Simulation summary

r²SCAN predicts that ordered Sr0.5Ca0.5RuO3 in I-42m, no. 121 (ε_biax = -2.4% in the (001) plane) has a magnetic moment of 0.40 μB per atom.
GGA-PBEsol gives Cd2ZnS2Se in Imm2, no. 44 (uniaxial strain ∥ [100]: +3%) a hole effective mass mh* harmonically averaged over directions of 0.279 m_0, an E_strained − E_unstrained of 3.506 meV per atom and a uniaxial normal stress (compression negative) of 1.663 GPa.
GGA-PBE predicts that Hf2Ti2CN3 in Pmm2, no. 25 (shear strain of +5.4% between the [010] and [001] directions) has a mean distance to the closest neighbouring atom of 2.185 Å, a shortest center-to-vertex distance in the N coordination polyhedron of 2.135 Å and a distance from nitrogen to the furthest atom in its first coordination sphere of 2.292 Å.
GGA-PBE gives Ti3VSi4 in Pmmm (+3% biaxial strain in the (010) plane, other dimensions held) an E_strained − E_unstrained of 27.48 meV per atom and a mean in-plane stress (negative in compression) of 9.520 GPa.
LDA predicts that hcp Cu in P63/mmc (+2% biaxial strain in the (11-20) plane) has an atomic volume of 11.4 Å³/atom. Measurements on unstrained Cu (Fm-3m) find a volume of 11.81 Å³/atom (diffraction).
HSE06@PBE predicts that HfSi5N8 in Pm, no. 6 has a calculated minimum direct band gap of 4.516 eV.
GGA-PBE gives ordered Hg0.5Zn0.5Se in P3m1, no. 156 (external pressure of 1 GPa) an atomic volume of 26.6 Å³/atom.
SevenNet-0 (machine-learned potential) gives Na2CeTe2F in Cmmm, no. 65 a formation energy per atom of -1.65 eV atom⁻¹.
rVV10 predicts that SnReS2Se2 in Cm has an avg. NN distance at the Re site (6 neighbors) of 2.503 Å.
GGA-PBE predicts that CdMnS2 in P3m1 (on the lattice of CdMnSe2) has a mean distance to the closest neighbouring atom of 2.573 Å and an avg. NN distance at the S site (4 neighbors) of 2.624 Å.
PET-OMat-S (machine-learned potential) gives CuCdZn2O4 in P3m1, no. 156 a VRH shear modulus G of 27.65 GPa, a Hill-averaged Young's modulus of 76.78 GPa, an elastic stiffness c11 of 150.1 GPa, an elastic stiffness c12 of 94.86 GPa, an elastic stiffness c13 of 91.75 GPa and an elastic stiffness c33 of 175.3 GPa.
PBE+D3(BJ) predicts that Ca2NF in P-3m1 has a formation energy per atom of -2.09 eV atom⁻¹.
GGA-PBE predicts that NaSr3BiO6 in R-3c, no. 167 (uniaxial strain ∥ [1-100]: -1.2%) (remark: doubtful) has a hole effective mass mh* harmonically averaged over directions of 2.452 m_0.
PET-OMAD-S (machine-learned potential) predicts that Y3Sc2InN6 in P3m1, no. 156 has an elastic stiffness c44 of 103.6 GPa.
GGA-PBEsol gives ordered BaHf0.5Ti0.5O3 in Pmm2, no. 25 an atomic volume of 13.7 Å³/atom.
LDA predicts that BaGaSnH in P3m1 has an atomic volume of 22.5 Å³/atom.
SevenNet-0 (machine-learned potential) predicts that CdZn2Sc2O6 in R3m has a softest optical mode frequency at q = 0 (negative if unstable) of 46.19 cm⁻¹.
LDA predicts that TiSiC2 in P3m1 (+2% biaxial strain in the (0001) plane) has a length of lattice vector a of 3.215 Å, a unit-cell edge length c of 15.58 Å, a volumetric mass density of 3.572 g/cm^3, a mean distance to the closest neighbouring atom of 1.928 Å, a shortest center-to-vertex distance in the Ti coordination polyhedron of 1.973 Å and a distance from titanium to the furthest atom in its first coordination sphere of 2.050 Å.
GGA-PBE gives ordered Ge1.5Si1.5N4 in R3, no. 146 (ε_biax = +2.25% in the (0001) plane) a calculated energy band gap of 2.23 eV.
LDA predicts that MnFe2NiB2 in Fmm2, no. 42 (shear strain of +5.4% between the [100] and [010] directions) has a magnetic moment of 0.98 μB per atom.
GGA-PBEsol gives ThPt5 in P6/mmm, no. 191 a volumetric mass density of 18.49 g/cm^3, a mean distance to the closest neighbouring atom of 2.744 Å, a length of lattice vector a of 5.345 Å, a unit-cell edge length c of 4.382 Å and an average distance from the Pt site to the atoms in its nearest-neighbour shell of 2.678 Å.
r²SCAN predicts that Mg2CdCaSe4 in Cm, no. 8 (ε_biax = +2% in the (001) plane) has an atomic volume of 29.4 Å³/atom.
SevenNet-l3i5 (machine-learned potential) gives InGaAl2O6 in R3 (remark: without LO-TO splitting) a maximum zone-center phonon frequency (no LO-TO splitting) of 681 cm⁻¹.
SevenNet-0+D3(BJ) (machine-learned potential) gives HfZrI8 in P2 a VRH shear modulus G of 5.68 GPa, a Hill-averaged Young's modulus of 14.72 GPa and a Poisson's ratio (Hill) of 0.297.